crystal & space group & case & measured & functional & remark & result \\
\hline
Ba$_{2}$Mg$_{2}$Sb$_{3}$ & P-1 & neutral native Mg interstitial, cell size N$_{atoms}$ = 28 & - & HSE06 & - & computed largest gap near E$_{F}$ 0.659 eV; computed highest occupied to lowest unoccupied eigenvalue gap 0.659 eV \\
FeIr$_{2}$Rh & - & (100) slab, approximately 8 Å in thickness, {110}-oriented in the parent tetragonal frame, ruthenium in place of the outermost iron & - & LDA & - & work function Φ 5.36 eV \\
BaCu$_{2}$GeS$_{4}$ & P3$_{1}$21 & neutral vacant S site (site 2 of 2), cell size N$_{atoms}$ = 24 & undoped BaCu2GeS4 (P3121): band gap 2.47 eV (powder) & PBEsol & - & computed largest gap near E$_{F}$ 1.254 eV; computed highest occupied to lowest unoccupied eigenvalue gap 1.254 eV \\
CsCrSe$_{2}$ & R-3m & P at the Se position, 1 in every 14 substituted & - & HSE06 & - & computed highest occupied to lowest unoccupied eigenvalue gap 0.704 eV; net magnetic moment of the simulation cell (spin only) 20 Bohr magnetons; highest spin magnetic moment among all atomic sites 3.245 Bohr magnetons \\
Ca$_{2}$PdCuAl$_{4}$ & Amm2 & neutral vacant Pd site, 32-atom cell, chemical potentials of the pure elements & - & SevenNet-0 (machine-learned potential) & - & energy of formation 2.32 eV \\
Co$_{2}$AgAl$_{3}$ & P4/mmm & - & - & PBEsol & - & a 2.817 angstrom; cell length c 9.689 angstrom; D$_{calc}$ 6.624 g cm⁻³; mean nearest-neighbour (NN) spacing 2.500 angstrom; smallest interatomic separation 2.430 angstrom \\
YZrBi & P4/nmm & (100) face, 8.6 Å thin film & - & MACE-MPA-0 (machine-learned potential) & - & E$_{surf}$ 1.06 J/m^2 \\
lead monoxide (PbO) & I4/m & Cu at the Pb position, 1 in every 12 substituted & undoped PbO (P4/nmm): band gap 1.94 eV (300 K, optical absorption) & PBEsol & doubtful & computed largest gap near E$_{F}$ 0.650 eV \\